{"formula": "rutile ruthenium(IV) oxide", "xc": "r²SCAN", "out-of-plane (c-axis) ρλ product [10⁻¹⁶ Ω m²]": 15.18}
{"formula": "AlAsIn2P2", "sg": "I-4m2", "xc": "PBE+D3(BJ)", "mh* (harmonic average over directions) [m0]": 0.179}
{"formula": "HfO4Zr", "sg": "I4_1/a", "xc": "PBE0@PBE", "computed energy band gap [eV]": 7.0}
{"formula": "CsHgBr3", "sg": "Pm-3m", "xc": "SCAN", "remark": "doubtful", "density of states within about 0.2 eV of the Fermi energy [states/eV per atom]": 0.124}
{"formula": "SiC (silicon carbide)", "sg": "P3m1", "xc": "GGA-PBEsol", "formation energy per atom [eV atom⁻¹]": -0.3, "experiment": "SiC (cubic, beta, F-43m): formation enthalpy -0.338 eV/atom (298.15 K)"}
{"formula": "B1 rubidium chloride", "xc": "GGA-PBE", "mean atomic volume [Å³ per atom]": 38, "experiment": "volume 35.60 Å³/atom (diffraction)"}
{"formula": "Al2SSe", "sg": "R3m", "xc": "rev-vdW-DF2", "bulk modulus B0 [GPa]": 32}
{"formula": "V (vanadium)", "sg": "Im-3m", "case": "(001) biaxial strain, ε = -1%", "xc": "GGA-PBE", "computed energy band gap [eV]": 0.0, "experiment": "unstrained V (Im-3m): band gap 0 eV (a metal, no gap)"}
{"formula": "MgSe2Zn", "sg": "P3m1", "xc": "GGA-PBEsol", "bulk modulus B0 [GPa]": 55}
{"formula": "Al2GaN3", "sg": "I-4m2", "xc": "PET-OMAD-S (machine-learned potential)", "bulk modulus B0 [GPa]": 190}
{"formula": "Mg2TeSe", "sg": "Cm", "xc": "vdW-DF-C09", "remark": "doubtful: it includes the strain energy of another functional's geometry", "ΔE_mix vs. P63mc MgTe and P63mc MgSe [meV per atom]": 19.12}
{"formula": "CdMgSSe", "sg": "P3m1", "xc": "GGA-PBEsol", "bulk modulus B0 [GPa]": 54}
{"formula": "WTaGe2Si2", "sg": "P4mm", "xc": "r²SCAN", "remark": "doubtful", "ωp ∥ c [eV]": 2.328, "out-of-plane (c-axis) ρλ product [10⁻¹⁶ Ω m²]": 59.85}
{"formula": "insizwaite (platinum dibismuthide)", "xc": "GGA-PBEsol", "Hill shear modulus [GPa]": 30.11, "modulus of elasticity (Hill average) [GPa]": 81.72, "elastic constant C11 [GPa]": 155.4, "elastic constant C12 [GPa]": 65.47, "elastic constant C44 [GPa]": 22.90, "Poisson's ratio νH in the Hill approximation": 0.357}
{"formula": "CsCl-type RuTi", "case": "3 GPa", "xc": "LDA (VWN)", "density of states within about 0.2 eV of the Fermi energy [states/eV per atom]": 0.275, "average vF [10⁵ m/s]": 6.779}
{"formula": "antifluorite Li2S", "sg": "Fm-3m", "xc": "GGA-PBEsol", "remark": "without LO-TO splitting", "highest Γ-point phonon frequency [cm-1]": 387, "experiment": "highest zone-centre phonon 373 cm⁻¹ (powder, Raman spectroscopy)"}